{"compound": "monoclinic SbAsSe", "space_group": "C2/m, No. 12", "method": "rev-vdW-DF2", "mean atomic volume [Å^3/atom]": 26.7}
{"compound": "InGeS3", "space_group": "P-31m", "method": "rVV10", "mean atomic volume [Å^3/atom]": 23.2}
{"compound": "orthorhombic Sr2FeCoN4", "space_group": "Cmc2_1, No. 36", "method": "PET-OMat-S (machine-learned potential)", "mean atomic volume [Å^3/atom]": 14.2}
{"compound": "tetragonal Ga5PAs4", "space_group": "I-4m2, No. 119", "method": "DFT (r2SCAN)", "mean atomic volume [Å^3/atom]": 22.2}
{"compound": "orthorhombic ZnSnAsSb", "space_group": "I2_12_12_1, No. 24", "method": "DFT-PBEsol", "mean atomic volume [Å^3/atom]": 28.0}
{"compound": "LaRuIrAsP", "space_group": "C2221", "method": "DFT-PBEsol", "mean atomic volume [Å^3/atom]": 18.1}
{"compound": "rhombohedral In2S3", "space_group": "R-3c, No. 167", "method": "optPBE-vdW", "mean atomic volume [Å^3/atom]": 23.2, "measured": "volume = 21.83 Å³/atom (diffraction)"}
{"compound": "tetragonal PrCoGe", "space_group": "P4/nmm, No. 129", "method": "DFT-PBEsol", "mean atomic volume [Å^3/atom]": 18.3, "measured": "volume = 19.67 Å³/atom (diffraction)"}